DFT results

tetragonal SrGaP [P4/nmm, #129] by PBEsol => volume 26 Å³ per atom
rhombohedral YOI [R-3m, #166] by MACE-MPA-0+D3(BJ) (machine-learned potential) => volume 24 Å³ per atom
rhombohedral Ta3Mn2 [R-3m, #166] by HSE06 => volume 15 Å³ per atom
tetragonal BaMgIn3 [I-4m2, #119], +0.5% isotropic strain within the (001) plane by r2SCAN+D3(BJ)-ATM+SOC => volume 29 Å³ per atom
Hf2CuPd [Fm-3m] by PET-OMat-S (machine-learned potential) => volume 18 Å³ per atom
Tl2Cu6SeS3 [Cm] by LDA => volume 17 Å³ per atom
trigonal GaAl5Sb6 [P3m1, #156] by PBEsol => volume 29 Å³ per atom
SrCu2Al9 [P6/mmm] by PET-OMat-S (machine-learned potential) => volume 18 Å³ per atom
GaAl2P2As [I-4m2] by PBEsol => volume 21 Å³ per atom
MgZnGeS4 [I-4] by r2SCAN => volume 22 Å³ per atom
ZrRuFeSi [Imm2] by HSE06 => volume 14 Å³ per atom
orthorhombic Ti3GeO8 [Pmmm, #47] by BEEF-vdW => volume 11 Å³ per atom
kesterite-type Cu2CdSnS4 by PBEsol => volume 21 Å³ per atom
BaCaAs2 [P-6m2] by PET-OMat-S+D3(BJ) (machine-learned potential) => volume 31 Å³ per atom
Sr2LuWO6 [C2/m] by MS-B86bl => volume 14 Å³ per atom
tetragonal K2CaGeO4 [I-4, #82] by SevenNet-l3i5 (machine-learned potential) => volume 18 Å³ per atom
trigonal HfRuI6 [P-31m, #162] by r2SCAN+D3(BJ) => volume 36 Å³ per atom
HgGa4As4Te [R3m] by PBEsol => volume 25 Å³ per atom
hexagonal ordered In0.5Ga0.5S0.5Se0.5 [P6_3mc, #186] by HSE06+D3(BJ) => volume 24 Å³ per atom
tetragonal InGa2 [I4_1/amd, #141] by PET-OMat-S (machine-learned potential) (remark: doubtful) => volume 22 Å³ per atom
trigonal YPO2S [P3m1, #156] by PBEsol => volume 15 Å³ per atom
cubic Nd3PbN [Pm-3m, #221] by LDA+U => volume 24 Å³ per atom
orthorhombic MgZn2Se2Te [Imm2, #44] by PET-OMat-S (machine-learned potential) => volume 27 Å³ per atom
tetragonal Ti3NbMoGe3 [P4mm, #99] by PBEsol => volume 16 Å³ per atom
cubic CuAl [Pm-3m, #221], +0.8% isotropic strain within the (001) plane by r2SCAN (remark: doubtful: the k-mesh, or the interpolation on it, may be too coarse) => volume 13 Å³ per atom; vs experiment: unstrained CuAl (C2/m): volume 14.03 Å³/atom (diffraction)
diamond cubic Sn, -0.5% isotropic strain within the (110) plane by PET-OMat-S (machine-learned potential) => volume 37 Å³ per atom; vs experiment: unstrained Sn (Fd-3m): volume 34.19 Å³/atom (diffraction)
rhombohedral V4W [R-3m, #166] by r2SCAN+SOC => volume 14 Å³ per atom
cubic VSi [P2_13, #198] by LDA => volume 13 Å³ per atom
rhombohedral CaLa2SiO6 [R-3, #148] by MACE-MPA-0 (machine-learned potential) => volume 13 Å³ per atom
cubic NbO [Pm-3m, #221], uniaxial strain ε = +0.5% along [111] by PET-MAD-S 1.6 (machine-learned potential) => volume 13 Å³ per atom; vs experiment: unstrained NbO (Pm-3m): volume 12.44 Å³/atom (diffraction)
rhombohedral ordered MgSe0.5Te0.5 [R-3m, #166] by PBEsol => volume 23 Å³ per atom
tetragonal Sc2ZrZn [P4mm, #99] by r2SCAN+SOC => volume 22 Å³ per atom